DFT results

[r²SCAN50] trigonal CsAu3Te2 (P-3m1): computed minimum direct band gap = 5.336 eV
[rev-vdW-DF2] trigonal Se (P3121), -2% biaxial strain in the (0001) plane (remark: doubtful: two programs disagree under rev-vdW-DF2): computed minimum direct band gap = 0.423 eV [expt.: unstrained Se (P3221): smallest direct gap = 1.95 eV (at an unstated temperature)]
[BEEF-vdW] orthorhombic HfPb2GeO8 (Imm2) (remark: doubtful: the gap is so narrow that the bands may be crossed or inverted): computed minimum direct band gap = 0.028 eV
[HSE06] orthorhombic Ba2GeO4 (Fddd), on the lattice of Ba2SiO4: computed minimum direct band gap = 5.564 eV